First-principles data

At the GGA-PBE level, MgO (space group P4<sub>2</sub>/mnm, no. 136) (-1% uniaxial strain along [001]) shows an atomic volume of 12.7 Å3/atom. Experimentally, unstrained MgO (Fm-3m) has a volume of 9.35 Å³/atom (300 K, diffraction).

At the PET-OMat-S (machine-learned potential) level, Ge6SSe5 (space group C2/m) shows an atomic volume of 22.3 Å3/atom.

According to SCAN, InGaAsSb (space group Pmm2) has an E<sub>f</sub> of -0.21 eV/atom.

At the LDA level, Al<sub>2</sub>AsP (space group R3m, no. 160) (-1% biaxial strain in the (0001) plane) shows an electron band mass of 0.32 m_0.

At the PET-OMAD-S+D3(BJ) (machine-learned potential) level, AsK<sub>4</sub>Li<sub>2</sub>P (space group Amm2, no. 38) (+3% biaxial strain in the (001) plane, other dimensions held) shows a strain energy per atom of 6.887 meV/atom and a direction-averaged in-plane stress σ<sub>ip</sub> (positive for tension) of 1.271 GPa.

At the PET-OMat-S+D3(BJ) (machine-learned potential) level, Zn4S3Se (space group R3m) shows an atomic volume of 20.2 Å3/atom.

According to r²SCAN, Al<sub>3</sub>Ga<sub>2</sub>InP<sub>6</sub> (space group Pm, no. 6) has a harmonic mean of the directional hole effective masses of 0.328 m_0.

At the optB88-vdW level, LaIrSi3 (space group I4mm) (-1% biaxial strain in the (001) plane) shows an atomic volume of 18.4 Å3/atom. In experiments on unstrained LaIrSi3 (I4mm), the volume is 17.99 Å³/atom (diffraction).

According to GGA-PBEsol, In2PBi (space group R3m) has an atomic volume of 31.3 Å3/atom.

At the GGA-PBE level, Ba<sub>2</sub>Ca<sub>2</sub>Cu<sub>3</sub>HgO<sub>8</sub> (space group P4/mmm, no. 123) (-0.5% biaxial strain in the (001) plane) shows a strain energy per atom of 0.745 meV/atom and a direction-averaged in-plane stress σ<sub>ip</sub> (positive for tension) of -1.337 GPa.

According to PET-OMat-S (machine-learned potential), GeS<sub>2</sub>SiZr<sub>2</sub> (space group P-4m2, no. 115) has an E<sub>f</sub> of -1.19 eV/atom.

At the GGA-PBE level, Al<sub>2</sub>LaO<sub>6</sub>Sc (space group R3, no. 146) shows a computed band gap of 4.39 eV.